Simulation summary

Crystal; Space group; Case; Functional; Remark; Result; measured
FeKSe2; #15; -; r2SCAN+rVV10; -; maximum spin magnetic moment on a single atom 3.333 Bohr magnetons; ordered moment 3 μB (for Fe, moment perpendicular to chain)
Ce2Zn17; R-3m; -; DFT-r2SCAN; -; maximum spin magnetic moment on a single atom 0.842 Bohr magnetons; -
ZnMnSb2O7; #5; uniaxial [010] strain of -1.6%; DFT-r2SCAN; -; "maximum spin magnetic moment on a single atom 4.537 Bohr magnetons; elastic strain energy 0.482 meV per atom; longitudinal stress in uniaxial tension (+) or compression (−) -0.494 GPa"; -
VLi8O6; #148; -; DFT (LDA); -; maximum spin magnetic moment on a single atom 0.853 Bohr magnetons; -
NiLiP3O9; #146; -; DFT-PBE; -; maximum spin magnetic moment on a single atom 1.619 Bohr magnetons; -
EuFe2Ni3P3; Cmcm; -; PBE+U; -; maximum spin magnetic moment on a single atom 6.680 Bohr magnetons; -
HfTaNi; Amm2; -; DFT-PBE; -; maximum spin magnetic moment on a single atom 0.000 Bohr magnetons; -
olivine-type CoCaSiO4; -; -; PBE+U; -; maximum spin magnetic moment on a single atom 2.730 Bohr magnetons; -
MoEuBC; #62; -; PBE+U; -; maximum spin magnetic moment on a single atom 6.640 Bohr magnetons; -
InMn2NaTe4; #121; uniaxial [110] strain of +1.5%; DFT-PBE; -; "maximum spin magnetic moment on a single atom 4.133 Bohr magnetons; elastic strain energy 0.545 meV per atom; longitudinal stress in uniaxial tension (+) or compression (−) 0.346 GPa"; -
manganese dioxide; #227; -; WC; not the ground state; maximum spin magnetic moment on a single atom 2.658 Bohr magnetons; MnO2 (P42/mnm): ordered moment 2.34 μB (for Mn)
CrCuAgO3; #52; -; DFT-r2SCAN; -; maximum spin magnetic moment on a single atom 2.820 Bohr magnetons; -
NiCoRb2F6; #123; -; DFT-r2SCAN; -; maximum spin magnetic moment on a single atom 2.770 Bohr magnetons; -
sodium ferrate; #63; biaxially strained by -1.6% in the (001) plane; DFT-HSE06; -; maximum spin magnetic moment on a single atom 1.489 Bohr magnetons; -
tetragonal strontium nickel molybdate; -; +3% strain along the [100] axis, no transverse cell relaxation; DFT-r2SCAN; -; maximum spin magnetic moment on a single atom 1.679 Bohr magnetons; Sr2NiMoO6 (I4/m): ordered moment 1.88 μB (for Ni, at 20 K, by neutron diffraction, on a powder)
CrVRb2F8; #13; -; PBE+U; -; maximum spin magnetic moment on a single atom 2.910 Bohr magnetons; -
Mn4ZrSi2; #136; -; DFT-PBE; -; maximum spin magnetic moment on a single atom 0.000 Bohr magnetons; -
Cs2Cu2Cl3Br3; Cm; +1.6% uniaxial strain along [010]; DFT-PBEsol; -; maximum spin magnetic moment on a single atom 0.466 Bohr magnetons; -
MnAgF3; #221; -; DFT-r2SCAN; not the ground state; maximum spin magnetic moment on a single atom 4.500 Bohr magnetons; -
Cr3V2Ba5O14; #156; -; PBE+U; -; maximum spin magnetic moment on a single atom 2.870 Bohr magnetons; -
FeRuCe2Si2; #115; -; DFT-PBEsol; -; maximum spin magnetic moment on a single atom 0.276 Bohr magnetons; -
VTi3Li2O8; #186; -; PBE+U; -; maximum spin magnetic moment on a single atom 2.500 Bohr magnetons; -
NiNaKF4; #42; P = 7.5 GPa; DFT-PBE; -; maximum spin magnetic moment on a single atom 1.549 Bohr magnetons; -
VTe; Cmcm; -; DFT-r2SCAN; -; maximum spin magnetic moment on a single atom 2.241 Bohr magnetons; -
ZnCo3F8; #10; -; HSE03; -; maximum spin magnetic moment on a single atom 2.799 Bohr magnetons; -
CrVLa2O6; #14; -; DFT-r2SCAN; -; maximum spin magnetic moment on a single atom 2.770 Bohr magnetons; -
FeNiLi2O4; #119; -; DFT-PBE; -; maximum spin magnetic moment on a single atom 2.984 Bohr magnetons; -
ZnNi4Li3O8; #166; -; PBE+U; -; maximum spin magnetic moment on a single atom 1.600 Bohr magnetons; -
PbEuS2; #166; -; DFT-PBEsol; -; maximum spin magnetic moment on a single atom 6.570 Bohr magnetons; -
iron telluride; #194; -; DFT-r2SCAN; doubtful; maximum spin magnetic moment on a single atom 2.836 Bohr magnetons; FeTe (P4/nmm): ordered moment 2 μB (for Fe, approximate, slightly off-stoichiometric)
manganese metastannate; #161; biaxially strained by +2% in the (0001) plane, cell otherwise fixed; DFT-PBEsol; doubtful: differences from other cells or methods may come from unequal k-meshes, smearings or other settings; maximum spin magnetic moment on a single atom 3.954 Bohr magnetons; -
cubic rubidium manganese fluoride; -; biaxially strained by +2.4% in the (001) plane, cell otherwise fixed; DFT-r2SCAN; -; "maximum spin magnetic moment on a single atom 4.592 Bohr magnetons; elastic strain energy 7.401 meV per atom; average in-plane normal stress (+ tensile, − compressive) 3.534 GPa"; -